First-principles data

DFT-r2SCAN predicts that rhombohedral PbInTe2 [R-3m] (remark: doubtful) has a density of states within about 0.4 eV of the Fermi level of 0.420 states/eV per atom.

SevenNet-0+D3(BJ) (machine-learned potential) predicts that a substitutional N impurity at the S site (N(S)) (next to 3 Bi) in monoclinic BiSb3S2Te4 [Cm] (1 in 6) has a substitution energy of 2.6 eV.

SevenNet-l3i5+D3(BJ) (machine-learned potential) predicts that monoclinic ZnMg7S6SeTe [Cm] has a bulk modulus of 56 GPa.

PBE0 gives ScPb2TaO6 [Amm2] a theoretical widest gap near the Fermi level of 4.562 eV and a theoretical gap between filled and empty levels of 4.562 eV.

PET-OMat-S (machine-learned potential) predicts that orthorhombic NiPt2Co [Pmmm] has a shear modulus (Hill average) of 94.01 GPa, a Young's modulus (Hill average) of 242.0 GPa, a Poisson's ratio (Hill average) of 0.287, a longitudinal speed of sound in a polycrystal of 4.469 km/s, a transverse speed of sound in a polycrystal of 2.442 km/s and an elastic Debye temperature of 341.6 K.

DFT-PBEsol predicts that neutral Si on the Co site (Si(Co)) in orthorhombic NiCoSi2 [Pmn21] (under -1.5% of biaxial strain in the (100) plane (on the ordered crystal's own axes), 32-atom cell) has a mean outward shift of the defect site's first shell of neighbours of 0.052 Å and a largest shift of a host atom of 0.258 Å.

DFT-PBE gives a (110) slab of tetragonal ordered Ba0.5Sr0.5O [P4/mmm] (5.4 Å film) a mean distance to the nearest neighbour of 2.477 Å, a distance between the film's outermost nuclei of 2.881 Å and a shortest distance between two atoms of 2.358 Å.

DFT-PBE gives the (110) surface of TaTiRu2 [P4/mmm] (8.8 Å film) a work function of 4.6 eV.

PET-MAD-S 1.6 (machine-learned potential) gives orthorhombic Mo2Nb [Fmmm] a shear modulus (Hill average) of 76.96 GPa, a Young's modulus (Hill average) of 199.0 GPa, a Poisson's ratio (Hill average) of 0.293, a longitudinal speed of sound in a polycrystal of 5.237 km/s, a transverse speed of sound in a polycrystal of 2.833 km/s and an elastic Debye temperature of 370.2 K.

When Hf3Si2 (P4/mbm) is measured, a = 7, c = 3.671 Å (U3Si2 type). DFT-r2SCAN predicts that Hf3Si2 [P4/mbm] has a lattice constant a of 6.993 Å and a lattice constant c of 3.659 Å.

DFT-PBE predicts that a (100) slab of θ-Al2O3 [C2/m] (11.6 Å film) has an ionization potential of 6.9 eV.

PBEsol+D3(BJ) predicts that the (11-20) surface of rhombohedral Sb [R-3m] (4.4 Å film) (remark: doubtful: it includes the strain energy of another functional's geometry) has a surface energy of 0.7 J/m2.

DFT-PBE gives InAl5N6 [C2/m] a volume of 9 Å³/atom.

PW91 predicts that a (100) slab of tetragonal Pd2EuSi2 [I4/mmm] (4.2 Å film) has a magnetic moment of 1.4 μB/atom.

DFT-PBE predicts that a (100) slab of orthorhombic AuCsO [Cmcm] (11.6 Å film) has an electron affinity of 1.6 eV.

PBE+D3(BJ) predicts that a sheet of InSbSeTe2 [R3m] (2 layers) (remark: doubtful) has an electron affinity of 4.2 eV.

DFT-r2SCAN predicts that a substitutional Fe impurity at the Nb site (Fe(Nb)) in cubic NiNbSi [F-43m] (1 in 8) has a net spin moment of the cell of 4.764 μB and a largest spin moment on one atom of 3.181 μB.

PET-MAD-S 1.6 (machine-learned potential) predicts that a (11-20) slab of trigonal ordered CdS0.5Se0.5 [P3m1] (8.6 Å film) has a surface energy of 0.3 J/m2.

BLYP predicts that a (110) slab of orthorhombic NiCo2FeB2 [Fmm2] (5.4 Å film) has a magnetic moment of 0.8 μB/atom.

mBJ gives tetragonal TiZrSr2O6 [P4/mmm] a theoretical band gap of 3.4 eV.

PBE+D3(BJ) gives monoclinic W2NbS6 [Cm] a lattice constant a of 11.95 Å, a lattice constant b of 3.210 Å, a lattice constant c of 9.486 Å, a density of 6.852 g/cm³, a mean distance to the nearest neighbour of 2.411 Å and a β of the conventional cell of 119.6 °.

When Ta (Im-3m) is measured, the bulk modulus is 196 GPa (bcc). DFT-r2SCAN gives cubic Ta [Im-3m] a bulk modulus of 203 GPa.

DFT-PBEsol predicts that the (11-20) surface of Ti2CN [R-3m] (8.9 Å film) has a work function of 3.4 eV.

PBE+D3(BJ) predicts that monoclinic GeSiS2O2 [C2] (remark: doubtful: it includes the strain energy of another functional's geometry) has a formation energy of -1.3 eV/atom.

DFT (LDA) gives C16 RhZr2 a density of states within about 0.2 eV of the Fermi level of 1.372 states/eV per atom.

revTPSS predicts that C substituting for N (next to 1 Nb and 1 Ta) in Ta3NbN4O4 [Cm] (25% C) has a net spin moment of the cell of 1 μB and a largest spin moment on one atom of 0.276 μB.

Experiment gives MgO (Fm-3m) a mean surface energy of 1 J/m² (298 K). revPBE+D3(BJ) gives a (11-20) slab of wurtzite MgO (6.6 Å film) (remark: doubtful: it includes the strain energy of another functional's geometry) a surface energy of 1.9 J/m2.

DFT-PBE gives a (100) slab of tetragonal rutile VO2 (4.5 Å film) (remark: doubtful: it includes the strain energy of another functional's geometry) a surface energy of 0.8 J/m2.

PET-OMAD-S (machine-learned potential) predicts that Li2AgSn [F-43m] has a formation energy of -0.4 eV/atom.

In experiments on Ga2SrH2 (P-3m1), a = 4.393, c = 4.699 Å (diffraction). DFT-PBE predicts that trigonal Ga2SrH2 [P-3m1] has a lattice constant a of 4.435 Å and a lattice constant c of 4.733 Å.

DFT-PBEsol predicts that rhombohedral ScInO3 [R3c] has a hole mass (harmonic mean over directions) of 1.847 m_e, a shear modulus (Hill average) of 70.69 GPa, a Young's modulus (Hill average) of 187.0 GPa, an elastic constant C11 of 294.8 GPa and an elastic constant C12 of 154.0 GPa.

PBE+D3(BJ) gives trigonal ordered WS0.25Se1.75 [P3m1] a lattice constant a of 3.261 Å and a lattice constant c of 25.39 Å.